When InGa₂Sb₃ [Imm2] is calculated with PET-MAD-S 1.6 (machine-learned potential), the Debye temperature Θ_D from the average sound velocity is 227.3 K.
When CsKGe₂Cl₆ [P4/mmm] is calculated with MACE-MPA-0 (machine-learned potential), the average volume per atom is 30.0 A^3/atom.
When Fe₂CoPd₅ [P4/mmm] ((100) biaxial strain, ε = +1.5%) is calculated with PET-OMat-S (machine-learned potential), the average volume per atom is 14.4 A^3/atom.
When Bi₂RuAlO₆ [P4/mmm] (P = 8 GPa) is calculated with GGA-PBE, the lattice parameter along the a axis is 3.838 Å, the lattice parameter c is 7.717 Å, the mass per unit volume is 9.380 g/cm^3, the mean NN distance is 2.047 Å and the average distance from the Ru site to its 6 nearest neighbors is 1.947 Å.
When BaCaW₂S₆ [P4/mmm] (at the lattice parameters of SrCaW₂S₆) is calculated with MS2 (remark: doubtful), the electronic density of states near the Fermi level (within about 0.2 eV) is 0.308 states/eV per atom.
When MnTiO3 (ilmenite, R-3) is measured, the highest zone-centre phonon is 684 cm⁻¹ (ceramic, 300 K, Raman spectroscopy). We ran CHGNet 0.3.0 (machine-learned potential) on MnTiO3 [Imma] (remark: not the ground state; without LO-TO splitting) and found that its highest optical phonon frequency at Γ is 751 cm-1.
When RbCOF3 [P21/c] is calculated with SevenNet-l3i5 (machine-learned potential), the average volume per atom is 16.7 A^3/atom.
When Sc2Ru3Cu3C2 [Pmmm] is calculated with revPBE, the electronic density of states near the Fermi level (within about 0.2 eV) is 0.418 states/eV per atom.
When TaNbSe₅ [Cmcm] (P = 3 GPa) is calculated with r²SCAN, the longest Nb bond length in the first coordination shell is 2.453 Å and the relative volume change is -6.684 %.
We ran GGA-PBEsol on Rb₂Ag₂Ti₂PN₃ [Fmm2] and found that its E_form is -0.33 eV/atom.
We ran GGA-PBEsol on La₃Al [Pm3̄m] and found that its average volume per atom is 29.3 A^3/atom.
When Na3LiS4 [P3m1] (+1% biaxial strain in the (0001) plane) is calculated with r²SCAN0, the theoretical direct gap E_g,dir is 3.369 eV.